Computed values

With TM, we obtain for hexagonal Y$_{3}$CuPd$_{2}$In$_{3}$ (P$\bar{6}$, no. 174) a formation energy per atom of -0.70 eV atom⁻¹.
When MgNb2O6 (Pbcn) is measured, the volume is 11.31 Å³/atom (diffraction). Calculations on orthorhombic MgNb$_{2}$O$_{6}$ (magnesium metaniobate) (Amm2, no. 38) with r2SCAN+D3(BJ) yield an atomic volume of 16.8 Å^3/atom.
Calculations on monoclinic Sb$_{4}$TeSe$_{5}$ (Cm, no. 8) with LDA yield a compression modulus of 44 GPa.
Calculations on tetragonal Sn$_{5}$SSe$_{3}$Te (I4mm, no. 107) with HSE06 yield a theoretical energy band gap of 0.26 eV.